Calculated properties

With HSE06, we obtain for jeppeite (K2O13Ti6) a calculated electronic band gap of 4.5 eV. As measured, it has a band gap of 3.5 eV (powder).

Calculations on Lu2CoGa4Ge2 [I4/mmm] with r2SCAN yield a calculated electronic band gap of 0.0 eV.

With HSE06, we obtain for trigonal Nb4O15Sr5 [P-3c1, trigonal] a calculated electronic band gap of 4.5 eV. Measurements on Nb4O15Sr5 (P-3c1) find an optical gap of 4.04 eV (at an unstated temperature, from the onset of diffuse reflectance, on a powder).

With r2SCAN, we obtain for triclinic CuO4W a calculated electronic band gap of 1.3 eV. In experiments on CuO4W (P-1), the band gap is 2.3 eV (triclinic, wolframite-related, 300 K, optical absorption).

Calculations on orthorhombic Ag2BaSiTe4 [I222, orthorhombic] with HSE06 yield a calculated electronic band gap of 0.2 eV.

Calculations on monoclinic Cu2S2SeSn [Cc, monoclinic] with r2SCAN+rVV10 yield a calculated electronic band gap of 0.0 eV.

With HSE06, we obtain for tetragonal BeCu2GeS4 [I-42m, tetragonal] a calculated electronic band gap of 1.5 eV.

With evGW0, we obtain for tetragonal ordered Cd0.5Zn0.5Te [I-42d, tetragonal] a calculated electronic band gap of 2.2 eV.

Calculations on monoclinic As2O12SScTa [Cc, monoclinic] with HSE06 yield a calculated electronic band gap of 5.2 eV.

Calculations on triclinic Ca8Ge7O24V [P-1, triclinic] with r2SCANh yield a calculated electronic band gap of 2.2 eV.

Calculations on Al4Sb3As [P-43m] with HSE06+D3 yield a calculated electronic band gap of 1.5 eV.

Calculations on SmInS3 [Pnma] with HSE06 (remark: 4f levels left out) yield a calculated electronic band gap of 1.7 eV.